| Crystal | Space group | Case | Functional | Remark | Result | experimental value |
|---|---|---|---|---|---|---|
| gamma-Si3N4 | Fd-3m | Ge substituting for Si (4-fold site), 1 in 12 | GGA-PBE | - | computed largest energy gap near the Fermi level 3.380 eV; computed occupied-unoccupied gap 3.380 eV | undoped Si3N4 (c (cubic), Fd-3m): band gap 4.8 eV |
| rutile TiO2 | P42/mnm | Pd substituting for Ti, 12.5% Pd | r2SCAN0 | - | computed largest energy gap near the Fermi level 3.109 eV; computed occupied-unoccupied gap 3.109 eV | undoped TiO2 (rutile, P42/mnm): band gap 3.0 eV (direct) |
| KNaLi6Pb2O8 | P1 | Cd substituting for Li (site 5 of 6), 1 in 12 | LDA | - | computed largest energy gap near the Fermi level 1.142 eV; computed occupied-unoccupied gap 0.000 eV | - |
| tin(IV) selenide | - | neutral Sn vacancy defect (v$_\text{Sn}$) in a sheet, under +0.5% of biaxial strain in its plane, 36-atom cell | HSE06 | - | computed largest energy gap near the Fermi level 1.099 eV; computed occupied-unoccupied gap 1.099 eV | - |
| ordered Si$_{0.875}$Ge$_{0.125}$ | Cm | Al incorporated on the Si sublattice (Al$_\text{Si}$) (site 5 of 7), 7.14% Al | r²SCAN | - | computed largest energy gap near the Fermi level 0.293 eV; computed occupied-unoccupied gap 0.000 eV | - |
| ordered Sn$_{0.0625}$Ge$_{0.0625}$Si$_{0.875}$ | P$\bar{4}$m2 | neutral Sn-on-Si antisite defect (Sn$_\text{Si}$) (site 1 of 4), 32-atom cell | PBE0@PBE | - | computed largest energy gap near the Fermi level 1.324 eV; computed occupied-unoccupied gap 1.324 eV | - |
| HgZnSTe | R3m | neutral Hg-on-S antisite defect (Hg$_\text{S}$), 28-atom cell | HSEsol | - | computed largest energy gap near the Fermi level 1.013 eV; computed occupied-unoccupied gap 0.051 eV | - |
| magnesium telluride | P6$_4$22 | neutral Te vacancy defect (v$_\text{Te}$), 24-atom cell | PBE0@PBE | - | computed largest energy gap near the Fermi level 1.543 eV; computed occupied-unoccupied gap 1.543 eV | undoped MgTe (phase not stated): band gap 3.5 eV (approximate value) |
| rutile MgF2 | P42/mnm | O substituting for F, 1 in 16 | GGA-PBEsol | - | computed largest energy gap near the Fermi level 4.814 eV; computed occupied-unoccupied gap 1.214 eV | undoped MgF2 (P42/mnm): band gap 12.0 eV |
| Pb2SnTiO6 | R3m | - | HSE06 | - | computed largest energy gap near the Fermi level 3.911 eV; computed occupied-unoccupied gap 3.911 eV | - |
| B8 barium monoxide | - | neutral O vacancy defect (v$_\text{O}$), 36-atom cell | HSE06+D4 | - | computed largest energy gap near the Fermi level 3.118 eV; computed occupied-unoccupied gap 0.715 eV | undoped BaO (phase not stated): band gap 3.8 eV (123 to 303 K) |
| Li6ZnCl8 | Fm-3m | neutral Zn-on-Li antisite, 30-atom cell | GGA-PBE | doubtful: the moment doesn't fit the electron count, so bands are partly filled on this k-mesh | computed largest energy gap near the Fermi level 3.388 eV; computed occupied-unoccupied gap 0.000 eV | - |
| ordered CdTe$_{0.5}$Se$_{0.5}$ | P$\bar{4}$m2 | neutral Se vacancy defect (v$_\text{Se}$), 32-atom cell | HSE06@PBE | - | computed largest energy gap near the Fermi level 1.439 eV; computed occupied-unoccupied gap 1.439 eV | - |
| Na$_6$AuCuO$_4$ | Cmmm | neutral Cu vacancy defect (v$_\text{Cu}$), 48-atom cell | HSE06+D4 | - | computed largest energy gap near the Fermi level 1.769 eV; computed occupied-unoccupied gap 0.691 eV; total magnetic moment per cell 1 Bohr magnetons; largest single-site spin moment (m$_{max}$) 0.488 Bohr magnetons | - |
| WMoS3Se | P3m1 | - | PBE+D3(BJ) | - | computed largest energy gap near the Fermi level 0.699 eV; computed occupied-unoccupied gap 0.699 eV | - |
| ordered Si$_{0.5}$Ge$_{0.5}$ | P3m1 | under +1.5% of biaxial strain in the (0001) plane ({111} on the underlying cubic axes) | GFN1-xTB (tight binding) | - | computed largest energy gap near the Fermi level 0.243 eV; computed occupied-unoccupied gap 0.243 eV | Si0.5Ge0.5 (alloy, amorphous): optical gap 1.43 eV (film, hydrogenated a-Si,Ge:H, about 50 at.% Ge, magnetron sputtered, Tauc plot) |
| ordered MoSe$_{0.5}$Te$_{1.5}$ | P3m1 | Bi incorporated on the Te sublattice (Bi$_\text{Te}$) (site 1 of 3), 1 in 12 | rev-vdW-DF2 | - | computed largest energy gap near the Fermi level 0.306 eV; computed occupied-unoccupied gap 0.000 eV | - |
| α-cristobalite silicon dioxide | P4$_1$2$_1$2 | neutral O vacancy defect (v$_\text{O}$), 24-atom cell | mBJ | - | computed largest energy gap near the Fermi level 8.546 eV; computed occupied-unoccupied gap 8.546 eV | undoped SiO2 (phase not stated): band gap 9.0 eV (indirect) |
| ordered Sb$_2$Se$_{1.5}$Te$_{1.5}$ | P1 | neutral Sb vacancy defect (v$_\text{Sb}$) (site 2 of 4), 30-atom cell | r2SCAN+D3(BJ) | - | computed largest energy gap near the Fermi level 0.501 eV; computed occupied-unoccupied gap 0.000 eV | undoped Sb2Se1.5Te1.5 (alloy): optical gap 0.09 eV (optical properties) |
| Sr2HfZrO6 | I4/m | La substituting for Sr, 1 in 6 | revPBE | - | computed largest energy gap near the Fermi level 4.118 eV; computed occupied-unoccupied gap 0.000 eV | - |
| aluminium nitride | F$\bar{4}$3m | S incorporated on the N sublattice (S$_\text{N}$), 1 in 27 | GGA-PBEsol | - | computed largest energy gap near the Fermi level 3.036 eV; computed occupied-unoccupied gap 0.000 eV | undoped AlN (zincblende, F-43m): band gap 5.4 eV (298 K) |
| In$_3$P$_2$As | I$\bar{4}$m2 | - | HSE06 | - | computed largest energy gap near the Fermi level 0.941 eV; computed occupied-unoccupied gap 0.941 eV | - |
| Ge$_9$Si$_5$ | Cm | neutral Si-on-Ge antisite defect (Si$_\text{Ge}$) (site 7 of 9), 42-atom cell | PW91 | - | computed largest energy gap near the Fermi level 0.539 eV; computed occupied-unoccupied gap 0.539 eV | - |
| InGaAlAs$_3$ | P3m1 | - | HSE06 | - | computed largest energy gap near the Fermi level 0.746 eV; computed occupied-unoccupied gap 0.746 eV | - |
| hafnium monocarbide | P6$_3$mc | neutral Hf vacancy defect (v$_\text{Hf}$) (site 2 of 2), 32-atom cell | HSE06@PBE | - | computed largest energy gap near the Fermi level 0.847 eV; computed occupied-unoccupied gap 0.344 eV | - |
| fluorite-type strontium difluoride | - | - | GGA-PBEsol | - | computed largest energy gap near the Fermi level 6.843 eV; computed occupied-unoccupied gap 6.843 eV | - |
| hafnium orthosilicate | Cmmm | - | GGA-PBE | - | computed largest energy gap near the Fermi level 1.921 eV; computed occupied-unoccupied gap 1.921 eV | HfSiO4 (amorphous): band gap 6.0 eV |
| GeSi3O8 | Immm | Bi substituting for Ge, 1 in 4 | B3LYP | - | computed largest energy gap near the Fermi level 2.211 eV; computed occupied-unoccupied gap 1.313 eV; largest single-site spin moment (m$_{max}$) 0.160 Bohr magnetons | - |
| ordered Mg$_{0.25}$Zn$_{0.75}$Te | P$\bar{4}$3m | Ga incorporated on the Zn sublattice (Ga$_\text{Zn}$), 8.33% Ga | HSE06 | - | computed largest energy gap near the Fermi level 1.281 eV; computed occupied-unoccupied gap 0.000 eV; total magnetic moment per cell 1 Bohr magnetons; largest single-site spin moment (m$_{max}$) 0.180 Bohr magnetons | undoped Mg0.25Zn0.75Te (alloy, F-43m): band gap 2.4 eV (UV-vis-NIR transmittance) |
| Mg4S2SeTe | Imma | - | PBEsol+D3(BJ) | - | computed largest energy gap near the Fermi level 0.753 eV; computed occupied-unoccupied gap 0.753 eV | - |
| MgCdZnO$_3$ | P3m1 | - | r²SCAN | - | computed largest energy gap near the Fermi level 1.578 eV; computed occupied-unoccupied gap 1.578 eV | - |
| β-TaNO | - | Si incorporated on the N sublattice (Si$_\text{N}$), 1 in 8 | GGA-PBEsol | - | computed largest energy gap near the Fermi level 1.019 eV; computed occupied-unoccupied gap 0.000 eV | undoped TaNO (P21/c): band gap 2.4 eV (powder, diffuse reflectance) |